Calculated properties

Cu2CdSiS4 (space group Pmn21), -1.5% uniaxial strain along [010] | r²SCAN | length of lattice vector a: 7.661 Å | unit cell dimension b: 6.343 Å | unit-cell parameter c: 6.255 Å | ρ: 4.325 g/cc | average nearest-neighbor distance ⟨d_NN⟩: 2.227 Å | shortest bond length from Cu to its first coordination sphere: 2.288 Å; vs measured: Cu2CdSiS4 (Pmn21): a = 7.6, b = 6.48, c = 6.25 Å (diffraction, on the paper's own axes); unstrained Cu2CdSiS4 (orthorhombic, Pmn21): density = 4.27 g/cm³ (X-ray density)
Mg2SiO4 (space group P-3m1) | r²SCAN | length of lattice vector a: 5.939 Å | unit-cell parameter c: 4.777 Å | ρ: 3.202 g/cc | average nearest-neighbor distance ⟨d_NN⟩: 1.768 Å | shortest bond length from O to its first coordination sphere: 1.615 Å | maximum distance from O to its first-shell neighbors: 1.654 Å; vs measured: Mg2SiO4 (phase not stated): density = 3.21 g/cm³ (orthorhombic)
Bi4SeTe5 (space group R-3m), +0.8% uniaxial strain along [1-100] | r²SCAN+rVV10 | length of lattice vector a: 4.371 Å | unit-cell parameter c: 62.00 Å | ρ: 7.579 g/cc | average nearest-neighbor distance ⟨d_NN⟩: 3.078 Å | shortest bond length from Se to its first coordination sphere: 3.103 Å | maximum distance from Se to its first-shell neighbors: 3.109 Å
HfZrS2Te2 (space group P-3m1, No. 164) | r²SCAN+rVV10 | length of lattice vector a: 3.794 Å | unit-cell parameter c: 12.73 Å | ρ: 6.166 g/cc | average nearest-neighbor distance ⟨d_NN⟩: 2.724 Å | shortest bond length from Hf to its first coordination sphere: 2.852 Å | maximum distance from Hf to its first-shell neighbors: 2.852 Å
Fe5SiAs (space group P4/mmm, No. 123), (001) plane strained biaxially by -2% | GGA-PBEsol | length of lattice vector a: 3.630 Å | unit-cell parameter c: 6.302 Å | ρ: 7.644 g/cc | average nearest-neighbor distance ⟨d_NN⟩: 2.389 Å | shortest bond length from Si to its first coordination sphere: 2.438 Å | maximum distance from Si to its first-shell neighbors: 2.567 Å
Ti2WAl3 (space group P2/m) | r²SCAN | length of lattice vector a: 4.054 Å | unit cell dimension b: 4.191 Å | unit-cell parameter c: 5.873 Å | ρ: 6.392 g/cc | average nearest-neighbor distance ⟨d_NN⟩: 2.706 Å | average distance from W to its 12 nearest neighbors: 2.793 Å
In2AlGaSe4 (space group Cm, No. 8) | HSE | length of lattice vector a: 6.367 Å | unit cell dimension b: 12.73 Å | unit-cell parameter c: 6.396 Å | ρ: 4.716 g/cc | average nearest-neighbor distance ⟨d_NN⟩: 2.550 Å | conventional-cell β: 119.2 degrees
TiVCSi (space group Pmm2, No. 25) | r²SCAN | length of lattice vector a: 2.894 Å | unit cell dimension b: 5.542 Å | unit-cell parameter c: 6.306 Å | ρ: 4.560 g/cc | average nearest-neighbor distance ⟨d_NN⟩: 2.168 Å
NbO-type tungsten mononitride | r²SCAN | length of lattice vector a: 4.108 Å | ρ: 14.21 g/cc | average nearest-neighbor distance ⟨d_NN⟩: 2.054 Å; vs measured: WN (phase not stated): density = 15940 kg/m³
SrMgLaIn (space group P4mm, No. 99) | r²SCAN | length of lattice vector a: 4.031 Å | unit-cell parameter c: 8.180 Å | ρ: 4.569 g/cc | average nearest-neighbor distance ⟨d_NN⟩: 3.456 Å
potassium metaniobate (KNbO3) (space group R-3, No. 148) | r²SCAN | length of lattice vector a: 5.456 Å | unit-cell parameter c: 17.69 Å | ρ: 3.932 g/cc | average nearest-neighbor distance ⟨d_NN⟩: 2.056 Å | average distance from Nb to its 6 nearest neighbors: 2.009 Å; vs measured: KNbO3 (distorted perovskite, Amm2): density = 4.62 g/cm³
In3P2As (space group P-3m1, No. 164), +1% uniaxial deformation along [0001] | r²SCAN | length of lattice vector a: 3.908 Å | unit-cell parameter c: 9.778 Å | ρ: 6.180 g/cc | average nearest-neighbor distance ⟨d_NN⟩: 2.760 Å | shortest bond length from P to its first coordination sphere: 2.735 Å | maximum distance from P to its first-shell neighbors: 2.768 Å
YGaAl2N4 (space group Pmm2, No. 25), +1.2% uniaxial deformation along [010] | r²SCAN | length of lattice vector a: 3.272 Å | unit cell dimension b: 6.740 Å | unit-cell parameter c: 4.472 Å | ρ: 4.522 g/cc | average nearest-neighbor distance ⟨d_NN⟩: 1.961 Å | shortest bond length from Al to its first coordination sphere: 1.911 Å
BaLa2Ag (space group P4mm) | r²SCAN | length of lattice vector a: 3.920 Å | unit-cell parameter c: 9.599 Å | ρ: 5.889 g/cc | average nearest-neighbor distance ⟨d_NN⟩: 3.422 Å
Cu4S3O (space group I-42m, No. 121), at a pressure of 2.5 GPa | r²SCAN | length of lattice vector a: 4.579 Å | unit-cell parameter c: 11.69 Å | ρ: 4.963 g/cc | average nearest-neighbor distance ⟨d_NN⟩: 2.086 Å | shortest bond length from Cu to its first coordination sphere: 2.001 Å | maximum distance from Cu to its first-shell neighbors: 2.294 Å
Zr4AlSn (space group I422, No. 97) | r²SCAN | length of lattice vector a: 6.898 Å | unit-cell parameter c: 5.539 Å | ρ: 6.434 g/cc | average nearest-neighbor distance ⟨d_NN⟩: 2.883 Å
CaF2 (space group Pnma) | HSE | length of lattice vector a: 5.961 Å | unit cell dimension b: 3.608 Å | unit-cell parameter c: 7.015 Å | ρ: 3.438 g/cc | average nearest-neighbor distance ⟨d_NN⟩: 2.317 Å; vs measured: a = 6.018, b = 3.614, c = 7.023 Å (single crystal, single-crystal X-ray diffraction, on the paper's own axes); CaF2 (cubic, Fm-3m): density = 3.18 g/cm³ (293 K)
niobium disilicide (NbSi2) (space group Cmcm, No. 63), (001) plane strained biaxially by -1.2% | r²SCAN | length of lattice vector a: 3.499 Å | unit cell dimension b: 14.09 Å | unit-cell parameter c: 3.595 Å | ρ: 5.588 g/cc | average nearest-neighbor distance ⟨d_NN⟩: 2.510 Å | shortest bond length from Nb to its first coordination sphere: 2.618 Å; vs measured: unstrained NbSi2 (hexagonal, P6222): density = 5.45 g/cm³
Ga5P4Sb (space group Imm2, No. 44), (100) plane strained biaxially by +1% | HSE | length of lattice vector a: 3.935 Å | unit cell dimension b: 20.00 Å | unit-cell parameter c: 5.647 Å | ρ: 4.442 g/cc | average nearest-neighbor distance ⟨d_NN⟩: 2.407 Å | shortest bond length from Sb to its first coordination sphere: 2.574 Å
PdAl (space group R-3m, No. 166) | r²SCAN | length of lattice vector a: 4.317 Å | unit-cell parameter c: 5.283 Å | ρ: 7.793 g/cc | average nearest-neighbor distance ⟨d_NN⟩: 2.642 Å | average distance from Pd to its 8 nearest neighbors: 2.643 Å; vs measured: PdAl (rhombohedral, R-3): density = 7.75 g/cm³ (298 K, X-ray density, X-ray diffraction)
HgZn3S2Se2 (space group Cmm2, No. 35) | HSE | length of lattice vector a: 8.020 Å | unit cell dimension b: 8.052 Å | unit-cell parameter c: 5.682 Å | ρ: 5.601 g/cc | average nearest-neighbor distance ⟨d_NN⟩: 2.420 Å | average distance from Zn to its 4 nearest neighbors: 2.423 Å
Fe2Ni (space group C2/m, No. 12) | GGA-PBEsol | length of lattice vector a: 4.011 Å | unit cell dimension b: 4.009 Å | unit-cell parameter c: 4.606 Å | ρ: 8.484 g/cc | average nearest-neighbor distance ⟨d_NN⟩: 2.428 Å | average distance from Ni to its 8 nearest neighbors: 2.442 Å
Pb4STe3 (space group C2/m) | r²SCAN | length of lattice vector a: 14.99 Å | unit cell dimension b: 4.522 Å | unit-cell parameter c: 7.815 Å | ρ: 7.914 g/cc | average nearest-neighbor distance ⟨d_NN⟩: 3.124 Å | conventional-cell β: 99.92 degrees
Al5P4As (space group I-4m2, No. 119), at a pressure of 3 GPa | r²SCAN | length of lattice vector a: 3.859 Å | unit-cell parameter c: 27.24 Å | ρ: 2.732 g/cc | average nearest-neighbor distance ⟨d_NN⟩: 2.356 Å | shortest bond length from Al to its first coordination sphere: 2.350 Å | maximum distance from Al to its first-shell neighbors: 2.406 Å
InB3N4 (space group P-4m2, No. 115) | r²SCAN | length of lattice vector a: 2.726 Å | unit-cell parameter c: 8.364 Å | ρ: 5.429 g/cc | average nearest-neighbor distance ⟨d_NN⟩: 1.665 Å
HfZr4Se10 (space group P-3m1, No. 164), +3% uniaxial deformation along [11-20] | r²SCAN+rVV10 | length of lattice vector a: 3.793 Å | unit-cell parameter c: 30.75 Å | ρ: 5.678 g/cc | average nearest-neighbor distance ⟨d_NN⟩: 2.679 Å | shortest bond length from Se to its first coordination sphere: 2.667 Å | maximum distance from Se to its first-shell neighbors: 2.709 Å
fluorite-type PtAl2 (space group Fm-3m) | r²SCAN | length of lattice vector a: 5.905 Å | ρ: 8.036 g/cc | average nearest-neighbor distance ⟨d_NN⟩: 2.557 Å | shortest bond length from Pt to its first coordination sphere: 2.557 Å | maximum distance from Pt to its first-shell neighbors: 2.557 Å; vs measured: a = 5.91 Å (fluorite, 298 K), density = 7.963 g/cm³ (X-ray)
Ba2HfZrO6 (space group Fm-3m) | HSE | length of lattice vector a: 8.350 Å | ρ: 7.306 g/cc | average nearest-neighbor distance ⟨d_NN⟩: 2.254 Å | shortest bond length from Zr to its first coordination sphere: 2.097 Å | maximum distance from Zr to its first-shell neighbors: 2.097 Å
Ga3AlPN3 (space group Pm, No. 6), -1.6% uniaxial deformation along [100] | r²SCAN | length of lattice vector a: 5.339 Å | unit cell dimension b: 3.330 Å | unit-cell parameter c: 5.828 Å | ρ: 4.955 g/cc | average nearest-neighbor distance ⟨d_NN⟩: 1.984 Å | shortest bond length from P to its first coordination sphere: 2.207 Å
C6H4ClNO2 (space group P1), at 2 GPa | r²SCAN+D3(BJ) | length of lattice vector a: 3.463 Å | unit cell dimension b: 6.657 Å | unit-cell parameter c: 6.779 Å | ρ: 1.915 g/cc | average nearest-neighbor distance ⟨d_NN⟩: 1.205 Å | shortest bond length from N to its first coordination sphere: 1.327 Å; vs measured: C6H4ClNO2 (P1): a = 3.678, b = 6.937, c = 7.037 Å (single crystal, 90 K, single-crystal X-ray diffraction, on the paper's own axes)
Fr4Au4Se3S (space group Imm2), at 4.5 GPa | r²SCAN | length of lattice vector a: 6.829 Å | unit cell dimension b: 13.01 Å | unit-cell parameter c: 8.492 Å | ρ: 8.581 g/cc | average nearest-neighbor distance ⟨d_NN⟩: 2.751 Å | shortest bond length from Se to its first coordination sphere: 2.424 Å
Mg2SnGeN4 (space group Pmn2_1, No. 31), -0.5% uniaxial deformation along [100] | r²SCAN | length of lattice vector a: 6.500 Å | unit cell dimension b: 5.864 Å | unit-cell parameter c: 5.334 Å | ρ: 4.835 g/cc | average nearest-neighbor distance ⟨d_NN⟩: 1.937 Å | shortest bond length from Ge to its first coordination sphere: 1.860 Å